Simulation summary

Compound  Symmetry  Case  expt.  Functional  Calculated band gap [eV]
Ag  R-3m  +3% uniaxial strain along [1-100]  unstrained Ag (Fm-3m): band gap 0 eV (a metal, no gap)  rSCAN  0.00
Cu5Co3  Im-3m  -  -  WC  0.00
ordered TaW0.5Mo0.5P2  Pmm2  -  -  DFT (LDA)  0.00
ordered Mg0.5Zn0.5Se  R3m  -  -  PBE0@PBE  3.20
YInN2  P-3m1  on the lattice of YScN2  -  DFT-PBE  0.70
ordered Ge0.25Si0.75C  Cm  +3% shear strain between [001] and [010]  -  GFN1-xTB (tight binding)  2.76
cubic BaSnO3  Pm-3m  -  band gap 2.95 eV (cubic perovskite, single crystal, optical transmission)  RPBE  0.26
AlAsO4  I-4  -  -  AM05  4.30